First-principles data

[LDA] antifluorite K2O [#225]: average volume per atom = 19.8 Å^3/atom [expt.: volume = 22.22 Å³/atom (diffraction)]
[MVS] NbMn2Ga [#225], ferromagnetic (111) sheets with alternating magnetization: calculated bandgap = 0.00 eV
[PBEsol] Ti5Co4Ag [#123], +0.5% uniaxial deformation along [110]: lattice parameter a = 2.899 angstrom, unit-cell parameter c = 15.98 angstrom, mass density = 7.207 g/cm³, mean NN distance = 2.559 angstrom, shortest center-to-vertex distance in the Ag coordination polyhedron = 2.871 angstrom, d_max from Ag to its first coordination shell = 2.899 angstrom
[SOGGA11] ordered In0.75Ga0.25As0.75Sb0.25 [#38]: G_VRH = 18.47 GPa, E_VRH = 49.78 GPa, ν_VRH = 0.347, calculated Vickers hardness (empirical relation) = 2.789 GPa, longitudinal wave speed cL in a polycrystal = 3.807 km s⁻¹, transverse elastic wave velocity in the polycrystal = 1.840 km s⁻¹
[LDA] TiRhCoCu [#216]: average volume per atom = 12.2 Å^3/atom
[PBEsol] Pb2Sn2S3Te [Cm]: average volume per atom = 26.4 Å^3/atom
[PET-OMat-S (machine-learned potential)] Sr2Pt6Sn [#12]: average volume per atom = 20.5 Å^3/atom
[GAM] BaCuSeO6 [#149]: calculated bandgap = 0.00 eV
[HSE06+D3] SiH8 [#119], at p = 0.5 GPa: lattice parameter a = 5.165 angstrom, unit-cell parameter c = 7.173 angstrom, mass density = 0.627 g/cm³, mean NN distance = 1.154 angstrom, shortest center-to-vertex distance in the Si coordination polyhedron = 1.481 angstrom, d_max from Si to its first coordination shell = 1.481 angstrom
[PET-OMat-S (machine-learned potential)] ordered Co2HfSi1.5Ge0.5 [#38]: wavenumber of the lowest-lying optical phonon at the Brillouin zone centre (negative if imaginary) = 84.64 cm⁻¹
[HSE06+D3] C4O2S4 [#14], at p = 1.5 GPa: d_max from O to its first coordination shell = 1.211 angstrom, (V − V0)/V0 = -12.22 %
[r²SCAN] CoPt3 [#221], -0.5% uniaxial deformation along [001]: magnetic moment per atom = 0.76 μB per atom [expt.: unstrained Co0.25Pt0.75 (Pm-3m): saturation moment per atom = 0.61 μB]